Calculated properties

formula & symmetry & method & result & measured \\
\hline
Ag2F3 & C2/c & r2SCAN meta-GGA & bulk modulus 53 GPa & - \\
ZnMgBa & P2$_1$/c & r2SCAN meta-GGA & interband ε2 (0.5 eV) 92; interband ε2 (0.75 eV) 57; interband ε2 (1 eV) 41; interband ε2 (1.25 eV) 27; interband ε2 (1.5 eV) 20; interband ε2 (2 eV) 11 & - \\
Ru$_5$Zr$_2$GeSi$_2$ & P4/mbm & r2SCAN meta-GGA & interband ε2 (3 eV) 21; interband ε2 (5 eV) 12 & - \\
Ba2Ga3Sn & Pmm2 & r2SCAN meta-GGA & electrons per atom (filled shells, Sn 5s) 1.3; band centre from the Fermi level (filled shells, Sn 5s) -7.58 eV; electrons per atom (filled shells, Sn 5p) 3.2; band centre from the Fermi level (filled shells, Sn 5p) -2.31 eV & - \\
GaNbZrC & P$\bar{6}$m2 & r2SCAN meta-GGA & bulk modulus 164 GPa & - \\
t-CPPD (Ca$_2$P$_2$O$_7$·2H$_2$O) & - & r2SCAN meta-GGA & mean Bader basin volume (Ca) 12.1 Å³; mean Bader basin volume (H) 1.8 Å³; mean Bader basin volume (P) 2.8 Å³; mean Bader basin volume (O) 16.3 Å³ & - \\
Cu2NiSiO5 & C2/m & r²SCAN+U & elastic constant (C46) -18.2 GPa & - \\
Sn$_2$In$_3$Rh$_6$B$_2$ & P$\bar{6}$2m & r2SCAN meta-GGA & electrons per atom (filled shells, Sn 5s) 1.4; band centre from the Fermi level (filled shells, Sn 5s) -7.22 eV; electrons per atom (filled shells, Sn 5p) 2.4; band centre from the Fermi level (filled shells, Sn 5p) -3.01 eV; electrons per atom (filled shells, B 2p) 2.3; band centre from the Fermi level (filled shells, B 2p) -4.41 eV & - \\
Tl3As2Br9 & Cm & r²SCAN+rVV10 shifted to the HSE06 gap & calculated onset above band gap 0.08 eV; onset of direct absorption at 10 per μm 2.91 eV; direct absorption at 589 nm 0.00 per μm; efficiency of an ideal solar cell 0.5 μm thick by direct absorption 10.3 % & - \\
Bi$_2$AcO$_4$Br & P4/mmm & r2SCAN meta-GGA & nearest neighbours (Bi–O) 2.27 Å; nearest neighbours (Ac–O) 2.57 Å; nearest neighbours (Bi–Br) 3.55 Å & - \\
AgLi$_2$Rb$_3$F$_9$ & P$\bar{3}$m1 & r2SCAN meta-GGA & formation energy -2.41 eV/atom & - \\
double perovskite ReCdBa$_2$O$_6$ & - & r2SCAN meta-GGA & magnetisation 0.080 T & ReCdBa2O6 (I4/m): saturation moment per atom = 0.021 μB (polycrystal, 2 K, magnetometry at 7 T) \\
Zn$_2$Ag$_7$Sr$_3$ & R$\bar{3}$m & r2SCAN meta-GGA & states at the Fermi level 0.54 per eV per atom & - \\
Ag$_2$BaO$_4$ & I4$_1$/a & r2SCAN meta-GGA & shear modulus 30.7 GPa; Young's modulus 83.2 GPa; Poisson ratio 0.36; density 6.55 g/cm³; hydrostatic bulk modulus 90.3 GPa; universal anisotropy index 1.7 & - \\
Ni$_4$EuB & P6/mmm & r2SCAN meta-GGA & permittivity at 633 nm (ε1) -1.1; permittivity at 633 nm (ε2) 24 & - \\
GaLaI$_4$ & C2/m & r²SCAN+rVV10 & nearest neighbours (La–I) 3.11 Å; nearest neighbours (Ga–I) 3.24 Å & - \\